DFT results

We ran HSE06 on TiO₂-II and found that its formation energy per atom is -3.2 eV/atom. Experiment gives TiO2 (phase not stated) a formation enthalpy of -939.7 kJ/mol (298.15 K).
We ran PET-MAD-S 1.6+D3(BJ) (machine-learned potential) on Li₃VO₄ in P2/c, No. 13 (uniaxial strain ∥ [010]: -3%) and found that its V/N is 8 Å³/atom. When unstrained Li3VO4 (Pmn21) is measured, the volume is 10.65 Å³/atom (diffraction).
We ran PBEsol on NbW2Mo3Co7 in R3m and found that its net magnetic moment μ is 0.1 Bohr magnetons per atom.
We ran CHGNet 0.3.0 (machine-learned potential) on ZrSi2-type HfGe₂ (ε = +2% along [001], all other strain components zero) and found that its energy relative to the unstrained structure is 2.752 meV atom⁻¹ and its axial stress under uniaxial loading (tensile positive) is 2.546 GPa.
When Si₂H₂Cl₄ in P2₁/c, No. 14 is calculated with HSE06 (remark: doubtful), the directional harmonic mean hole mass ⟨1/m_h*⟩⁻¹ is 6.442 m_e.
When TiTaO4 in P2/c is calculated with N12, the theoretical bandgap is 0.0 eV.
We ran MACE-MPA-0+D3(BJ) (machine-learned potential) on In₂Se₅ in Cc, No. 9 and found that its V/N is 28 Å³/atom.
When Mg₃Ag₂P₂S in P4/mmm, No. 123 (under 12 GPa) is calculated with r²SCAN, the V/N is 16 Å³/atom.
We ran PBEsol on cotunnite HfO₂ (ε_biax = +3% in the (001) plane) and found that its energy relative to the unstrained structure is 21.85 meV atom⁻¹ and its mean in-plane stress σ_∥ (positive = tensile) is 11.54 GPa.
We ran HSE06 on Rh₇Li in Fm-3m, No. 225 and found that its theoretical bandgap is 0.0 eV.
When Ca2Cu2Cr2TeS5 in Pm is calculated with PBEsol, the softest optical mode frequency at q = 0 (negative if unstable) is 66.91 cm⁻¹.
We ran LDA on UIrGa5 in P4/mmm (+0.5% uniaxial strain along [100]) and found that its DOS within ~0.2 eV of E_F is 0.624 states/eV per atom.
We ran HISS on rock-salt LuBi in Fm-3m and found that its DOS within ~0.4 eV of E_F is 0.091 states/eV per atom.
We ran r²SCAN on LaYAl2 in Amm2 (remark: doubtful: it includes the strain energy of another functional's geometry) and found that its relative energy vs. the P4/mmm polymorph is 25.05 meV atom⁻¹.
When AuAgCl₅ in C2/m, No. 12 is calculated with PBEsol (remark: doubtful: the cells may differ in a second way, such as a distortion that only some of them made, so their differences needn't come from the stated change), the DOS within ~0.2 eV of E_F is 0.185 states/eV per atom.
When GaAl₄P₄As in R3m, No. 160 (+3.6% shear deformation between [0001] and [11-20]) is calculated with HSE06, the m_e* is 0.33 m_e.